First-principles data

At the r2SCAN+rVV10 level, KNbB$_{2}$O$_{6}$ in Pna2$_{1}$, orthorhombic (remark: without LO-TO splitting) shows a maximum zone-center phonon frequency (no LO-TO splitting) of 1516 cm⁻¹.
At the r2SCAN level, NbBeKO4 in Pna21 (remark: without LO-TO splitting) shows a maximum zone-center phonon frequency (no LO-TO splitting) of 964 cm⁻¹.
At the r2SCAN level, Be2ThB2O7 in Pmn21 (remark: without LO-TO splitting) shows a maximum zone-center phonon frequency (no LO-TO splitting) of 1179 cm⁻¹.
At the r2SCAN level, NbP$_{5}$O$_{15}$ in P1, triclinic (remark: without LO-TO splitting) shows a maximum zone-center phonon frequency (no LO-TO splitting) of 1361 cm⁻¹.
At the r2SCAN+rVV10 level, Sr$_{3}$As$_{10}$P$_{4}$ in P2$_{1}$/c, monoclinic (remark: without LO-TO splitting) shows a maximum zone-center phonon frequency (no LO-TO splitting) of 362 cm⁻¹.
According to HSE06, K$_{2}$Ti$_{2}$O$_{5}$ in C2/m, monoclinic (remark: without LO-TO splitting) has a maximum zone-center phonon frequency (no LO-TO splitting) of 931 cm⁻¹.
At the r2SCAN level, Rb2C3O3 in P-62m (remark: without LO-TO splitting) shows a maximum zone-center phonon frequency (no LO-TO splitting) of 1826 cm⁻¹.
At the r2SCAN+U level, WO$_{3}$ in R3c, rhombohedral (remark: without LO-TO splitting) shows a maximum zone-center phonon frequency (no LO-TO splitting) of 1073 cm⁻¹.
According to r2SCAN+rVV10, tetragonal BaO2 in I4/mmm (remark: without LO-TO splitting) has a maximum zone-center phonon frequency (no LO-TO splitting) of 911 cm⁻¹. In the lab, BaO2 (I4/mmm) shows a highest zone-centre phonon of 843 cm⁻¹ (powder, Raman).
At the r2SCAN level, LiBeSb in P6$_{3}$mc, hexagonal (remark: without LO-TO splitting) shows a maximum zone-center phonon frequency (no LO-TO splitting) of 457 cm⁻¹.
At the r2SCAN+rVV10 level, Pb$_{3}$GeS$_{4}$ in P2$_{1}$3, cubic (remark: without LO-TO splitting) shows a maximum zone-center phonon frequency (no LO-TO splitting) of 312 cm⁻¹.
At the PBEsol level, LiNdTi$_{2}$O$_{6}$ in Pmc2$_{1}$, orthorhombic (remark: without LO-TO splitting) shows a maximum zone-center phonon frequency (no LO-TO splitting) of 801 cm⁻¹.
At the r2SCAN+rVV10 level, RbAuTe in Pmma, orthorhombic (remark: without LO-TO splitting) shows a maximum zone-center phonon frequency (no LO-TO splitting) of 202 cm⁻¹.
According to r2SCAN+rVV10, Li$_{2}$CdBr$_{4}$ in I$\bar{4}$2m, tetragonal (remark: without LO-TO splitting) has a maximum zone-center phonon frequency (no LO-TO splitting) of 340 cm⁻¹.
At the r2SCAN+rVV10 level, Ca$_{2}$HgF$_{6}$ in P$\bar{3}$m1, trigonal (remark: without LO-TO splitting) shows a maximum zone-center phonon frequency (no LO-TO splitting) of 410 cm⁻¹.
At the r2SCAN+rVV10 level, Tl2ZnGeTe4 in I-42m (remark: without LO-TO splitting) shows a maximum zone-center phonon frequency (no LO-TO splitting) of 229 cm⁻¹.